First-principles data

In3PAsSb (#6) by PW91 => formation energy -0.17 eV per atom
Cs2CO3 (#193) by DFT-PBEsol => volume 19.9 Å³ per atom [experiment: Cs2CO3 (P21/c): volume = 21.21 Å³/atom (diffraction)]
TiSiC2 (#156), P3m1 chemical order, 38% hetero-pairs by revPBE => calculated band gap 0.55 eV
ordered Zr0.5Ti0.5Cl4 (#3), under biaxial strain of +1% in the (001) plane by r2SCAN+D3(BJ) => longest distance from Ti to its first shell of neighbours 2.573 Å, strain normal to the (001) plane -0.354 %
BaSrTi2O6 (#123) by DFT-PBEsol => calculated smallest direct gap 1.856 eV [experiment: BaSrTi2O6 (alloy, Pm-3m): smallest direct gap = 3.96 eV (film, optical transmittance)]
CaVGe2O7 (#40) by PBE+U => net magnetic moment 0.09 μB per atom
ordered Ga0.5Al0.5N (#160) by PET-OMat-S (machine-learned potential) => formation energy -0.98 eV per atom
TiSnTe4 (P2/m), on the lattice of TiPtTe4 by rev-vdW-DF2 => mean distance to the nearest neighbour 2.762 Å, mean distance from the Sn site to its 6 nearest neighbours 2.923 Å